TaNb5C2N4 (space group C2/m)
functional: r2SCAN meta-GGA
cell parameter a: 16.37 Å
lattice constant b: 3.125 Å
lattice parameter c: 5.437 Å
crystallographic density D_x: 9.183 g/cm³
mean nearest-neighbor separation: 2.184 Å
lattice angle β of the conventional cell: 109.4 degrees

β-disilver selenide, +0.75% (001) biaxial strain
functional: r2SCAN meta-GGA
cell parameter a: 4.483 Å
lattice constant b: 7.121 Å
lattice parameter c: 7.575 Å
crystallographic density D_x: 8.095 g/cm³
mean nearest-neighbor separation: 2.659 Å
distance from silver to the closest atom in its first coordination shell: 2.652 Å
measured: Ag2Se (P212121): a = 4.336, b = 7.072, c = 7.779 Å (powder, 300 K, synchrotron XRD, on the paper's own axes); unstrained Ag2Se (P212121): density = 8 g/cm³

cubic CaMoO₃
functional: GGA-PBE
cell parameter a: 3.957 Å
crystallographic density D_x: 4.933 g/cm³
mean nearest-neighbor separation: 2.142 Å
distance from molybdenum to the closest atom in its first coordination shell: 1.978 Å
longest Mo–neighbour distance in the first coordination sphere: 1.978 Å
measured: CaMoO3 (perovskite type, Pnma): density = 5.171 g/cm³ (X-ray cell volume)

trigonal Sn₄C₃Ge (space group P3m1), +1.5% (112̄0) biaxial strain
functional: GGA-PBEsol
cell parameter a: 3.699 Å
lattice parameter c: 12.87 Å
crystallographic density D_x: 6.434 g/cm³
mean nearest-neighbor separation: 2.256 Å
distance from carbon to the closest atom in its first coordination shell: 2.201 Å
longest C–neighbour distance in the first coordination sphere: 2.246 Å

monoclinic Mg₂GeO₂S₂ (space group Cm), +2.4% (001) biaxial strain
functional: GGA-PBEsol
cell parameter a: 11.87 Å
lattice constant b: 6.862 Å
lattice parameter c: 5.410 Å
crystallographic density D_x: 3.277 g/cm³
mean nearest-neighbor separation: 2.021 Å
distance from magnesium to the closest atom in its first coordination shell: 2.106 Å

Sr2PbHf3O9 (space group P4/mmm)
functional: GGA-PBE
cell parameter a: 4.142 Å
lattice parameter c: 12.43 Å
crystallographic density D_x: 8.266 g/cm³
mean nearest-neighbor separation: 2.238 Å
distance from hafnium to the closest atom in its first coordination shell: 2.065 Å
longest Hf–neighbour distance in the first coordination sphere: 2.082 Å

orthorhombic HfVO₄ (space group Cmmm)
functional: GGA-PBEsol
cell parameter a: 6.527 Å
lattice constant b: 6.589 Å
lattice parameter c: 3.081 Å
crystallographic density D_x: 7.356 g/cm³
mean nearest-neighbor separation: 1.951 Å
distance from vanadium to the closest atom in its first coordination shell: 1.911 Å

cubic NaMn₄V₃O₁₂ (space group Im3̄)
functional: PBE+U
cell parameter a: 7.483 Å

monoclinic CrP₂O₇ (space group P2₁)
functional: PBE+U
cell parameter a: 4.802 Å
lattice constant b: 8.077 Å
lattice parameter c: 6.936 Å
lattice angle β of the conventional cell: 105.6 degrees

triclinic In₄SeS₃ (space group P1), +0.75% (001) biaxial strain
functional: r2SCAN+D3(BJ)
cell parameter a: 6.091 Å
lattice constant b: 6.101 Å
lattice parameter c: 6.107 Å
crystallographic density D_x: 5.292 g/cm³
mean nearest-neighbor separation: 2.569 Å
distance from selenium to the closest atom in its first coordination shell: 2.659 Å

Hf2Ta3Nb2C7 (space group I4mm), +1% biaxial strain in the (001) plane
functional: GGA-PBEsol
cell parameter a: 3.204 Å
lattice parameter c: 31.31 Å
crystallographic density D_x: 12.09 g/cm³
mean nearest-neighbor separation: 2.217 Å
distance from hafnium to the closest atom in its first coordination shell: 2.252 Å
longest Hf–neighbour distance in the first coordination sphere: 2.280 Å

In2AlSb3 (space group P3m1)
functional: GGA-PBEsol
cell parameter a: 4.527 Å
lattice parameter c: 11.08 Å
crystallographic density D_x: 5.254 g/cm³
mean nearest-neighbor separation: 2.741 Å

monoclinic Hf₂P₃I₃ (space group Pm), +0.8% (001) biaxial strain
functional: PBE+D3(BJ)
cell parameter a: 5.838 Å
lattice constant b: 3.825 Å
lattice parameter c: 9.069 Å
crystallographic density D_x: 6.862 g/cm³
mean nearest-neighbor separation: 2.622 Å
distance from hafnium to the closest atom in its first coordination shell: 2.518 Å

tetragonal tungsten(VI) sulfide (WS₃) (space group P4/nmm), at 2 GPa
functional: PBE+D3(BJ)
cell parameter a: 6.272 Å
lattice parameter c: 5.397 Å
crystallographic density D_x: 4.380 g/cm³
mean nearest-neighbor separation: 2.208 Å
distance from sulfur to the closest atom in its first coordination shell: 2.120 Å
longest S–neighbour distance in the first coordination sphere: 2.296 Å

tetragonal Fe₂Ni₃ (space group I4/mmm)
functional: GGA-PBE
cell parameter a: 2.510 Å
lattice parameter c: 17.79 Å
crystallographic density D_x: 8.530 g/cm³
mean nearest-neighbor separation: 2.509 Å

orthorhombic tridymite (SiO2) (space group C2221)
functional: GGA-PBE
cell parameter a: 5.035 Å
lattice constant b: 8.900 Å
lattice parameter c: 8.384 Å
crystallographic density D_x: 2.125 g/cm³
mean nearest-neighbor separation: 1.621 Å
distance from silicon to the closest atom in its first coordination shell: 1.616 Å
measured: a = 5.034, b = 8.755, c = 8.212 Å (diffraction, on the paper's own axes), density = 2.26 g/cm³ (α-tridymite)

orthorhombic Sr₃ZrHfTiO₉ (space group Amm2), at 12 GPa
functional: r2SCAN meta-GGA
cell parameter a: 3.984 Å
lattice constant b: 5.618 Å
lattice parameter c: 16.90 Å
crystallographic density D_x: 6.361 g/cm³
mean nearest-neighbor separation: 2.098 Å
distance from strontium to the closest atom in its first coordination shell: 2.620 Å

trigonal TaPt₂Se₆ (space group P3̄m1)
functional: rev-vdW-DF2
cell parameter a: 3.672 Å
lattice parameter c: 16.84 Å
crystallographic density D_x: 8.821 g/cm³
mean nearest-neighbor separation: 2.557 Å

trigonal TaZrCN (space group P3m1)
functional: GGA-PBEsol
cell parameter a: 3.060 Å
lattice parameter c: 5.769 Å
crystallographic density D_x: 10.58 g/cm³
mean nearest-neighbor separation: 2.254 Å
distance from nitrogen to the closest atom in its first coordination shell: 2.249 Å
longest N–neighbour distance in the first coordination sphere: 2.326 Å

tetragonal AgFeAlF₆ (space group P4₂nm)
functional: PBE+U
cell parameter a: 4.966 Å
lattice parameter c: 9.609 Å

trigonal In₃AlGa₂P₆ (space group P31m), +2% (0001) biaxial strain
functional: GGA-PBEsol
cell parameter a: 7.051 Å
lattice parameter c: 6.529 Å
crystallographic density D_x: 4.116 g/cm³
mean nearest-neighbor separation: 2.425 Å
distance from gallium to the closest atom in its first coordination shell: 2.364 Å
longest Ga–neighbour distance in the first coordination sphere: 2.452 Å

rhombohedral Zn₅S₃SeTe (space group R3m), -2.4% (0001) biaxial strain
functional: GGA-PBE
cell parameter a: 3.900 Å
lattice parameter c: 49.79 Å
crystallographic density D_x: 4.780 g/cm³
mean nearest-neighbor separation: 2.384 Å
distance from zinc to the closest atom in its first coordination shell: 2.329 Å
longest Zn–neighbour distance in the first coordination sphere: 2.654 Å

orthorhombic SrMn₂Sn₂O₇ (space group Cmcm)
functional: PBE+U
cell parameter a: 14.30 Å
lattice constant b: 8.605 Å
lattice parameter c: 6.914 Å

trigonal Cu₂InGaO₄ (space group P3̄m1), -1.2% (0001) biaxial strain
functional: GGA-PBE
cell parameter a: 3.148 Å
lattice parameter c: 11.72 Å
crystallographic density D_x: 6.202 g/cm³
mean nearest-neighbor separation: 1.921 Å
distance from gallium to the closest atom in its first coordination shell: 2.061 Å
longest Ga–neighbour distance in the first coordination sphere: 2.061 Å

monoclinic Pb₃Si₅C₄Ge₄ (space group Pm)
functional: GGA-PBEsol
cell parameter a: 5.600 Å
lattice constant b: 3.168 Å
lattice parameter c: 15.72 Å
crystallographic density D_x: 6.555 g/cm³
mean nearest-neighbor separation: 2.134 Å
lattice angle β of the conventional cell: 91.02 degrees

hexagonal TaVN₂ (space group P6̄m2)
functional: r2SCAN meta-GGA
cell parameter a: 2.857 Å
lattice parameter c: 5.524 Å
crystallographic density D_x: 11.05 g/cm³
mean nearest-neighbor separation: 2.128 Å
distance from nitrogen to the closest atom in its first coordination shell: 2.103 Å
longest N–neighbour distance in the first coordination sphere: 2.201 Å

tetragonal ZrFe₄P₂ (space group P4₂/mnm)
functional: GGA-PBE
cell parameter a: 6.869 Å
lattice parameter c: 3.632 Å

tetragonal tungstia (space group P4/ncc)
functional: r2SCAN meta-GGA
cell parameter a: 5.244 Å
lattice parameter c: 7.909 Å
crystallographic density D_x: 7.082 g/cm³
mean nearest-neighbor separation: 1.830 Å
measured: a = 5.288, c = 7.863 Å (diffraction); WO3 (P21/c): density = 7.16 g/cm³ (specific gravity)

Al2NP (space group P-6m2)
functional: rev-vdW-DF2
cell parameter a: 3.661 Å
lattice parameter c: 5.749 Å
crystallographic density D_x: 2.462 g/cm³
mean nearest-neighbor separation: 2.114 Å

monoclinic Mg₂SnSiN₄ (space group C2)
functional: r2SCAN meta-GGA
cell parameter a: 10.06 Å
lattice constant b: 4.702 Å
lattice parameter c: 9.282 Å
crystallographic density D_x: 4.296 g/cm³
mean nearest-neighbor separation: 1.891 Å
lattice angle β of the conventional cell: 117.7 degrees

MoAl (space group Cmmm)
functional: r2SCAN meta-GGA
cell parameter a: 3.279 Å
lattice constant b: 4.336 Å
lattice parameter c: 4.257 Å
crystallographic density D_x: 6.746 g/cm³
mean nearest-neighbor separation: 2.687 Å

trigonal Ga₃AlN₃P (space group P3m1)
functional: GGA-PBEsol
cell parameter a: 3.317 Å
lattice parameter c: 11.08 Å
crystallographic density D_x: 4.862 g/cm³
mean nearest-neighbor separation: 1.978 Å
distance from nitrogen to the closest atom in its first coordination shell: 1.887 Å
longest N–neighbour distance in the first coordination sphere: 2.009 Å